DFT results

Crystal	Symmetry	System	Method	Remark	Result	expt.
CsRbTeF₆	P3	biaxial ε_∥ = +0.5%, (0001) plane	vdW-DF3-opt1	-	energy relative to the unstrained cell 0.057 meV/atom; mean in-plane stress, positive in tension 0.070 GPa	-
TaNbMoNi	F4̄3m	-	DFT-PBEsol	-	resistivity at 300 K 33.4 μΩ cm	-
LiHfIrPb	F4̄3m	-	DFT-PBEsol	-	bulk modulus 143 GPa	-
RbKNaP	P63mc	-	HISS	-	volume 32.1 Å³/atom	-
CsRbLi₂HfSe₄	P2	-	DFT-r2SCAN	-	calculated smallest direct gap 3.191 eV	-
HfMo₅Ge₂	P4̄m2	-	MS-B86bl	-	formation energy -0.24 eV/atom	-
Cs₂SrOsO₆	Fm3̄m	-	DFT-PBEsol	-	formation energy -1.77 eV/atom	-
Ca₂Mg₂Au₄AlGa	C222	-	DFT-r2SCAN	-	volume 21.1 Å³/atom	-
Rb2AuAs	Cmcm	-	DFT (LDA)	-	lowest optical phonon at the zone centre (negative if imaginary) 47.89 cm⁻¹	-
GaBNAs	P6̄m2	-	DFT (LDA)	-	calculated smallest direct gap 0.391 eV	-
RaCd₂P₂	P3̄m1	-	DFT-PBEsol	without LO-TO splitting	highest zone-center phonon 258 cm-1	-
K₂ThCu₂S₄	C2/m	at p = 3 GPa	HISS	without LO-TO splitting	highest zone-center phonon 331 cm-1	-
ZnLaPt	P4/nmm	-	MACE-MPA-0 (machine-learned potential)	-	formation energy -0.87 eV/atom	-
MgCd₅S₂Te₄	P3m1	at p = 1.5 GPa	DFT-PBEsol	without LO-TO splitting	highest zone-center phonon 372 cm-1	-
InAl4N5	R-3m	-	DFT-PBEsol	-	lowest optical phonon at the zone centre (negative if imaginary) 118.7 cm⁻¹; mean lattice thermal conductivity at 300 K 18.80 W/(m K); lattice thermal conductivity across the c axis at 300 K 22.27 W/(m K); lattice thermal conductivity along the c axis at 300 K 11.86 W/(m K); mean lattice thermal conductivity at 300 K with a single isotope of each element 18.82 W/(m K); mean electronic relative permittivity 5.994	Al0.8In0.2N (alloy, P63mc): electronic permittivity = 4.57 (film, in the basal plane, 300 K, spectroscopic ellipsometry)
Hf₂MnPd	Fm3̄m	-	HISS	-	elastic constant C44 81.76 GPa; Poisson's ratio (Hill average) 0.279; longitudinal speed of sound in a polycrystal 4.585 km/s; transverse speed of sound in a polycrystal 2.537 km/s; elastic Debye temperature 326.6 K	-